orthorhombic BeHg$_3$SeTe$_3$ in Amm2, no. 38, under an applied pressure of 2 GPa by r²SCAN → cell volume per atom 29.3 Å³ per atom
Pt7Pd in Fm-3m, at 6 GPa by OFR2 → cell volume per atom 14.7 Å³ per atom
trigonal NiTe$_2$O$_6$F$_2$ in P$\bar{3}$, no. 147, with the lattice vectors of PtTe$_2$O$_6$F$_2$ by rev-vdW-DF2 → net spin moment 0.18 μ_B/atom
monoclinic OsAg$_2$CuO$_4$ in P2/m, no. 10 by r²SCAN (remark: doubtful) → mean density of states in a window of roughly ±0.2 eV centred on E$_F$ 0.475 states/eV per atom
monoclinic Fe$_3$Se$_4$ in C2/m, no. 12, uniaxial [100] strain of -3% by PET-OMat-S (machine-learned potential) → cell volume per atom 16.2 Å³ per atom; vs experiment: unstrained Fe3Se4 (C2/m): volume 17.70 Å³/atom (diffraction)
tetragonal MgGa$_2$Te$_4$ in I422, no. 97 by PBEsol (remark: without LO-TO splitting) → highest phonon wavenumber at q = 0 (without LO–TO splitting) 231 cm^-1
VPt3 in Pm-3m by vdW-DF-C09 → B$_0$ 286 GPa
orthorhombic ZrSe$_5$ in Cmcm, no. 63 by rev-vdW-DF2 → cell volume per atom 26.2 Å³ per atom
tetragonal OsIn$_3$ in P4$_2$/mnm, no. 136 by r2SCAN+rVV10 → cell volume per atom 22.5 Å³ per atom
Zr5GaCd2 in I4/mcm by PET-OMat-S (machine-learned potential) → formation enthalpy -0.18 eV/atom
cubic ZrB$_{12}$ in Fm$\bar{3}$m, no. 225, +2.4% (111) biaxial strain, out-of-plane dimension fixed by HSE06 → calculated band gap 0.00 eV; vs experiment: unstrained ZrB12 (Fm-3m): band gap 0 eV (a metal, no gap)
trigonal LaLiCdAs$_2$ in P3m1, no. 156 by WC → effective mass of electrons 0.43 m0
trigonal Cd$_3$Hg$_2$ZnSe$_6$ in P3m1, no. 156 by PBEsol → B$_0$ 53 GPa
monoclinic Y$_7$In$_2$Se$_3$ in C2/m, no. 12, biaxially strained by +3% in the (001) plane by r²SCAN (remark: doubtful: the average over energy may be far from the value at the Fermi level itself, and can even change the other way) → mean density of states in a window of roughly ±0.4 eV centred on E$_F$ 0.761 states/eV per atom
orthorhombic LaMnIrP$_2$ in F222, no. 22 by MACE-MPA-0 (machine-learned potential) → arithmetic mean of the Voigt and Reuss shear moduli 45.23 GPa, isotropic Young's modulus in the Voigt–Reuss–Hill (VRH) scheme 115.1 GPa, Voigt-Reuss-Hill Poisson ratio ν$_{VRH}$ 0.272, polycrystalline longitudinal sound velocity 4.024 km s⁻¹, polycrystalline shear wave velocity 2.252 km s⁻¹, θ$_D$^el 292.1 K
monoclinic ZnN$_6$ in C2, no. 5, biaxially strained by -3% in the (001) plane by HSE06 → calculated minimum direct band gap 4.974 eV, hole conductivity effective mass (directional harmonic mean) 1.607 m0, strain energy E$_s$ 4.524 meV atom⁻¹, mean in-plane stress σ$_∥$ (positive = tensile) -1.389 GPa